DFT results

Crystal, Symmetry, Case, Method, Remark, Result, measured
GaCoCr₂, Fm3̄m, -, SevenNet-l3i5 (machine-learned potential), -, formation energy 0.1 eV/atom, -
V₆CN₅, P2/m, -, r2SCAN, -, density of states within about 0.4 eV of the Fermi level 0.756 states/eV per atom, -
rock-salt CsCl, -, -, PET-MAD-S 1.6 (machine-learned potential), -, volume 43 Å³/atom, volume 43.24 Å³/atom (diffraction)
Al₅C₃As, P6₃mc, -, PET-MAD-S 1.6 (machine-learned potential), -, lowest optical phonon at the zone centre (negative if imaginary) 41.94 cm⁻¹, -
Sn₃HfS₂Se₆, P3m1, -, PBE+D3(BJ), -, volume 25 Å³/atom, -
WHfSi, Ima2, -, PBE, -, calculated band gap 0.0 eV, -
GaIn₂P₂Sb, P3m1, -, PBEsol, -, elastic constant C44 27.30 GPa; Poisson's ratio (Hill average) 0.279; Vickers hardness (empirical estimate) 4.779 GPa; longitudinal speed of sound in a polycrystal 4.512 km/s; transverse speed of sound in a polycrystal 2.499 km/s; elastic Debye temperature 278.4 K, -
rock-salt SnS, Fm-3m, -1% biaxial strain in the (001) plane, PBEsol, -, volume 23 Å³/atom, unstrained SnS (Fm-3m): volume 24.39 Å³/atom (diffraction)
GeSb2STe3, -, "sheet, +1.6% uniaxial strain along a shortest lattice vector, other dimensions held", HSE06, doubtful, electron affinity 4.3 eV, -
ordered HfS₀.₅Se₁.₅, P3̄m1, "25% unlike-species pairs, P3̄m1 ordering", PBE+D3(BJ), doubtful: the gap is so narrow that the bands may be inverted, electron effective mass 0.44 m_e, -
GaBSb₂, P4̄m2, -, PET-OMAD-S+D3(BJ) (machine-learned potential), -, lowest optical phonon at the zone centre (negative if imaginary) 77.80 cm⁻¹, -
AlGa2N3, Cmc21, +1.2% uniaxial strain along [010], PBE, -, calculated band gap 2.6 eV, "AlGa2N3 (alloy, P63mc): band gap 4.09 eV (film, photoluminescence peak)"
wurtzite CdS, P6₃mc, sheared by +2.25% between the [0001] and [11̄00] axes, Stillinger-Weber (force field), -, lowest optical phonon at the zone centre (negative if imaginary) 96.27 cm⁻¹, -
Cu₃Pt, Pm3̄m, -, vdW-DF2, -, calculated band gap 0.0 eV, "band gap 0 eV (ordered L1_2, metallic, no gap)"
La3Sn, Pm-3m, -, LDA, -, density of states within about 0.2 eV of the Fermi level 1.300 states/eV per atom; mean Fermi velocity 3.409 10⁵ m/s; shear modulus (Hill average) 26.33 GPa; Young's modulus (Hill average) 67.38 GPa; elastic constant C11 75.25 GPa; elastic constant C12 38.80 GPa, -
Cd₃SnSe₂Te₂, C2/m, biaxially strained by +2% in the (001) plane, PBEsol, -, "density of states within about 0.2 eV of the Fermi level 0.129 states/eV per atom; energy relative to the unstrained cell 5.781 meV/atom; mean in-plane stress, positive in tension 1.867 GPa", -